First-principles data

| Compound | Symmetry | Case | Functional | Remark | Electron affinity (EA) [eV] | experimental value |
|---|---|---|---|---|---|---|
| hieratite (potassium hexafluorosilicate) | - | (110) surface plane, 8.6 Å slab | HSE06@PBE | - | 1.21 | - |
| AlKTe$_2$ (101) | I4/mcm | 10.7 Å slab | PBE+D3 | - | 2.84 | - |
| LaCoSi | P4/nmm | (100) surface, 4.1 Å film | PBE | - | 2.99 | - |
| germanium disulfide (GeS$_2$) | P3$_2$21 | (10$\bar{1}$0) surface plane, 11.5 Å slab | r2SCAN | - | 4.14 | - |
| tin monoxide (SnO) | Pmn2$_1$ | nanosheet, 3-layer-thick film | PBE+D3(BJ) | - | 3.29 | SnO (P4/nmm): electron affinity 3.8 eV (printed film about 4 nm thick, UPS) |
| ScGaO3 | C2/m | (100) surface, 18.8 Å film | LDA | - | 3.44 | - |
| SnOS (001) | P2$_1$3 | 8.6 Å slab | PBE | - | 5.26 | - |
| BiLiCl$_4$ | C2/m | nanosheet, 2-layer-thick film | PBE+D3(BJ) | - | 4.56 | - |
| zinc-blende GaP | F-43m | (110) surface, 7.7 Å film | HSE06@PBE | - | 3.93 | electron affinity 3.45 eV (single crystal, (110) face, cleaved surface, approximate preliminary value, photoemission) |
| tungstenite (tungsten disulfide) | P6$_3$/mmc | nanosheet, 2-layer-thick film | r2SCAN+rVV10 | - | 3.99 | WS2 (R3m): electron affinity 3.62 eV (film, 1 layer, inverse photoemission with UPS) |
| zinc-blende Si$_{0.5}$Ge$_{0.5}$ (110) | F$\bar{4}$3m | 9.9 Å slab, dangling bonds saturated with H | HSE06 | - | 3.15 | - |
| tetragonal lithium indium oxide (001) | - | 9.3 Å slab | PBE | - | 4.06 | - |
| Si$_2$CGe (11$\bar{2}$0) | P3m1 | 6.8 Å slab | PBE | - | 4.24 | - |
| ordered Cd$_{0.5}$Hg$_{0.5}$S (11$\bar{2}$0) | R3m | 8.3 Å slab | LAK | - | 4.46 | - |
| PbSn2O3 | P21/m | sheet, 1 layer | HSE06@PBE | - | 2.02 | - |
| Bi$_2$OS$_2$ | - | nanosheet | PBE | - | 4.17 | - |
| diamond-cubic germanium (110) | - | 18.3 Å slab, dangling bonds saturated with H | PBE | - | 4.00 | - |
| LiAgS (100) | Cmcm | 4.5 Å slab | PBE | - | 3.00 | - |
| ordered Al$_{0.25}$Ga$_{0.75}$Te | - | nanosheet | PBEsol | - | 3.87 | - |
| LaSi$_2$NbO$_8$ (100) | I$\bar{4}$m2 | 6.9 Å slab | HSE06@PBE | - | 3.82 | - |
| GeSi$_2$N$_4$ (010) | P2$_1$/m | 7.4 Å slab | HSE06@PBE | - | 4.38 | - |
| BeSiP$_2$ (11$\bar{2}$0) | R3m | 10.8 Å slab | PBEsol | - | 5.16 | - |
| KLaTiO4 | P4/nmm | (100) surface, 3.8 Å film | r2SCAN | - | 1.48 | - |
| B$_3$Sb$_2$As (100) | Imm2 | 7.2 Å slab | SCAN | - | 4.60 | - |
| AlInCdS$_4$ | - | nanosheet | PBE | doubtful | 4.33 | - |
| 2H-aluminum phosphide (10$\bar{1}$0) | - | 10.0 Å slab | HSE06@PBE | - | 3.61 | - |
| corundum-type In2O3 | R-3c | (10-11) surface, 4.6 Å film | PBE | - | 4.81 | In2O3 (Ia-3): electron affinity 4.45 eV |
| trirutile magnesium tantalate (001) | - | 9.2 Å slab | PBE | - | 4.80 | - |
| ordered InSe$_{0.75}$S$_{0.25}$ | Cm | nanosheet, 2-layer-thick film | r2SCAN+D3(BJ) | doubtful | 4.37 | - |
| ordered Zr$_{0.5}$Ti$_{0.5}$O$_2$ (001) | I4$_1$/a | 5.2 Å slab | PBEsol | - | 4.16 | - |
| trigonal Mg3SSeTe(11-20) | P3m1 | 8.6 Å film | r2SCAN | - | 3.11 | - |
| sodium sulfide (Na$_2$S) | Fm$\bar{3}$m | (110) surface plane, 20.3 Å slab | r2SCAN | - | 1.84 | - |